rock-salt HgS (Fm-3m) | HSE06 (remark: without LO-TO splitting) | highest phonon wavenumber at q = 0 (without LO–TO splitting) 101 cm^-1; vs experiment: HgS (cinnabar, P3121): highest zone-centre phonon = 347.6 cm⁻¹ (powder, Raman spectroscopy)